1. B1 carborundum, +1% biaxial strain in the (001) plane: PBEsol (remark: without LO-TO splitting) maximum zone-center phonon frequency (no LO-TO splitting) 478 cm⁻¹; vs expt.: unstrained SiC (3-layer polytype, F-43m): highest zone-centre phonon = 795 cm⁻¹ (Raman)
2. HfZrTaO<sub>6</sub> [No. 156]: MACE-MPA-0 (machine-learned potential) (remark: without LO-TO splitting) maximum zone-center phonon frequency (no LO-TO splitting) 549 cm⁻¹
3. Zn<sub>6</sub>SSe<sub>5</sub> [No. 156]: AM05 (remark: without LO-TO splitting) maximum zone-center phonon frequency (no LO-TO splitting) 339 cm⁻¹
4. SnSSe [No. 186], +0.8% biaxial strain in the (0001) plane: PBE+D3(BJ) (remark: without LO-TO splitting) maximum zone-center phonon frequency (no LO-TO splitting) 310 cm⁻¹
5. rock salt indium(II) telluride, -3.6% biaxial strain in the (001) plane, other dimensions held: PET-OMat-S (machine-learned potential) (remark: without LO-TO splitting) maximum zone-center phonon frequency (no LO-TO splitting) 107 cm⁻¹
6. ScIn<sub>2</sub>AlO<sub>6</sub> [No. 146]: SevenNet-l3i5 (machine-learned potential) (remark: without LO-TO splitting) maximum zone-center phonon frequency (no LO-TO splitting) 620 cm⁻¹
7. ordered PbZr<sub>0.5</sub>Hf<sub>0.5</sub>O<sub>3</sub> [No. 99]: PBEsol (remark: without LO-TO splitting) maximum zone-center phonon frequency (no LO-TO splitting) 744 cm⁻¹
8. vacancy-ordered double perovskite Cs2TeCl6 [Fm-3m], +2% biaxial strain in the (001) plane, other dimensions held: PBEsol (remark: without LO-TO splitting) maximum zone-center phonon frequency (no LO-TO splitting) 275 cm⁻¹; vs expt.: unstrained Cs2TeCl6 (Fm-3m): highest zone-centre phonon = 286 cm⁻¹ (powder, Raman)
9. dipalladium silicide (Pd<sub>2</sub>Si) [No. 225]: LDA (remark: without LO-TO splitting) maximum zone-center phonon frequency (no LO-TO splitting) 335 cm⁻¹
10. orthorhombic BaCl2 [Pnma], +0.75% biaxial strain in the (100) plane: PBEsol (remark: without LO-TO splitting) maximum zone-center phonon frequency (no LO-TO splitting) 201 cm⁻¹
11. rock salt erbium monosulfide: MACE-MPA-0 (machine-learned potential) (remark: not the ground state; without LO-TO splitting) maximum zone-center phonon frequency (no LO-TO splitting) 242 cm⁻¹
12. ordered W<sub>0.5</sub>Mo<sub>0.5</sub>Se<sub>2</sub>, nanosheet: r²SCAN (remark: without LO-TO splitting) maximum zone-center phonon frequency (no LO-TO splitting) 341 cm⁻¹
13. PtS2 [P-3m1], +1% biaxial strain in the (0001) plane: rVV10 (remark: without LO-TO splitting) maximum zone-center phonon frequency (no LO-TO splitting) 314 cm⁻¹; vs expt.: PtS2 (P-3m1): highest zone-centre phonon = 343 cm⁻¹ (film, Raman)
14. CdZnS2 [P3m1]: PET-OMAD-S (machine-learned potential) (remark: without LO-TO splitting) maximum zone-center phonon frequency (no LO-TO splitting) 322 cm⁻¹
15. In2Y3Al3N8 [Cm]: SevenNet-0 (machine-learned potential) (remark: without LO-TO splitting) maximum zone-center phonon frequency (no LO-TO splitting) 703 cm⁻¹
16. Cd<sub>6</sub>S<sub>5</sub>Se [No. 156]: PET-MAD-S 1.6 (machine-learned potential) (remark: without LO-TO splitting) maximum zone-center phonon frequency (no LO-TO splitting) 298 cm⁻¹
17. tetragonal SiS2 [I-42d]: MACE-MPA-0+D3(BJ) (machine-learned potential) (remark: without LO-TO splitting) maximum zone-center phonon frequency (no LO-TO splitting) 482 cm⁻¹; vs expt.: SiS2 (bulk chain structure of edge-sharing tetrahedra, Ibam): highest zone-centre phonon = 630 cm⁻¹ (Raman)
18. Sb<sub>2</sub>SeTe<sub>2</sub>, nanosheet: PW91 (remark: without LO-TO splitting) maximum zone-center phonon frequency (no LO-TO splitting) 180 cm⁻¹
19. HfZrO4 [P-4m2]: PET-OMat-S (machine-learned potential) (remark: without LO-TO splitting) maximum zone-center phonon frequency (no LO-TO splitting) 639 cm⁻¹
20. NaHgAs<sub>3</sub>O<sub>6</sub> [No. 146]: MACE-MPA-0 (machine-learned potential) (remark: without LO-TO splitting) maximum zone-center phonon frequency (no LO-TO splitting) 772 cm⁻¹
21. ordered InSe<sub>0.5</sub>S<sub>0.5</sub>, nanosheet, +1% uniaxial strain in its plane, at right angles to a shortest lattice vector: PBEsol (remark: without LO-TO splitting) maximum zone-center phonon frequency (no LO-TO splitting) 286 cm⁻¹
22. ordered Sc<sub>0.5</sub>In<sub>0.5</sub>N [No. 166], +2% biaxial strain in the (0001) plane: MACE-MPA-0 (machine-learned potential) (remark: without LO-TO splitting) maximum zone-center phonon frequency (no LO-TO splitting) 534 cm⁻¹
23. B2 ruthenium monoaluminide: BLYP (remark: without LO-TO splitting) maximum zone-center phonon frequency (no LO-TO splitting) 270 cm⁻¹
24. PbVO<sub>4</sub> [No. 141]: PET-OMat-S (machine-learned potential) (remark: without LO-TO splitting) maximum zone-center phonon frequency (no LO-TO splitting) 791 cm⁻¹
25. carbon (C), nanosheet, +1% uniaxial strain in its plane, at right angles to a shortest lattice vector: PBEsol (remark: without LO-TO splitting) maximum zone-center phonon frequency (no LO-TO splitting) 1569 cm⁻¹
26. In2NAs [P3m1]: PBEsol (remark: without LO-TO splitting) maximum zone-center phonon frequency (no LO-TO splitting) 474 cm⁻¹
27. ordered Sc<sub>0.5</sub>Ga<sub>0.5</sub>N [No. 59]: PBE (remark: without LO-TO splitting) maximum zone-center phonon frequency (no LO-TO splitting) 613 cm⁻¹
28. InGaAlSb<sub>3</sub> [No. 156]: PBEsol (remark: without LO-TO splitting) maximum zone-center phonon frequency (no LO-TO splitting) 313 cm⁻¹
29. Cu<sub>3</sub>TeS<sub>3</sub>Cl [No. 160], -2.4% biaxial strain in the (10-10) plane: PBE (remark: without LO-TO splitting) maximum zone-center phonon frequency (no LO-TO splitting) 339 cm⁻¹; vs expt.: unstrained Cu3TeS3Cl (R3m): highest zone-centre phonon = 359 cm⁻¹ (powder, Raman)
30. ordered Hf<sub>0.5</sub>Ti<sub>0.5</sub>Si [No. 47]: PBEsol (remark: without LO-TO splitting) maximum zone-center phonon frequency (no LO-TO splitting) 360 cm⁻¹
31. sinoite (disilicon dinitride oxide), +1% biaxial strain in the (100) plane: PBEsol (remark: without LO-TO splitting) maximum zone-center phonon frequency (no LO-TO splitting) 1063 cm⁻¹
32. rutile titanium(IV) oxide, -3% biaxial strain in the (001) plane: PW91 (remark: without LO-TO splitting) maximum zone-center phonon frequency (no LO-TO splitting) 830 cm⁻¹; vs expt.: unstrained TiO2 (rutile, P42/mnm): highest zone-centre phonon = 826 cm⁻¹ (Raman-active B2g mode)